DFT results

Compound & Space group & System & Method & Result & experiment \\
\hline
SrRuO3 & I4/mcm & -1.2% uniaxial strain along [100] & AM05 & total magnetic moment per atom 0.3 μB per atom & unstrained SrRuO3 (orthorhombic perovskite, Pnma): saturation moment per atom = 0.32 μB (single crystal, magnetization) \\
monoclinic ordered Cd0.5Zn0.5S & Cm & +1% uniaxial strain along [001] & Stillinger-Weber (force field) & strain energy per atom 0.617 meV/atom; uniaxial stress (tension positive) 0.861 GPa & - \\
tetragonal Ti2SrBaO6 & P4/mmm & +1.2% uniaxial strain along [100] & rigid-ion Morse (force field) & volume 13 Å³ per atom & - \\
trigonal PbAg2SiO4 & P-3m1 & at 4 GPa & revPBE & density of electronic states g(E) within roughly 0.2 eV on either side of the Fermi level 0.227 states/eV per atom & - \\
orthorhombic Hg3Pb2SeTe4 & Imm2 & +3.6% shear strain between [001] and [100] & DFT-PBE & computed band gap Eg 0.4 eV & - \\
chalcopyrite InLiTe2 & - & - & PBE+D3 & elastic Debye temperature θD 173.6 K & - \\
hexagonal ordered W0.5Mo0.5S2 & P-6m2 & +2% uniaxial strain along [1-100] & PBE+D3(BJ) & lattice parameter a 3.195 Å; lattice constant c 12.07 Å; mass density 6.429 g cm⁻³; mean distance to the closest neighbouring atom 2.403 Å; shortest W–neighbor distance in the first coordination shell 2.407 Å; maximum first-shell bond length around tungsten 2.423 Å & - \\
CaV2Al2O7 & C2/c & - & PBE+U & heat of formation -3.0 eV per atom & - \\